First-principles data

Formula	Space group	Case	Functional	Result	expt.
luzonite (Cu3AsS4)	-	-	HSE06	calculated min. direct gap 0.87 eV; calculated band-gap energy (incl. SOC) 0.72 eV	band gap 1.2 eV
TiNbAl2 intermetallic	Cmmm	(201) surface	r2SCAN	specific surface energy 1.86 J/m2	-
CuAl3PN5(510) surface	C222_1	-	r2SCAN+rVV10	specific surface energy 2.71 J/m2	-
barium iron oxide BaFeO3	R3m	-	r2SCAN+U	ΔHf -2.21 eV atom⁻¹	-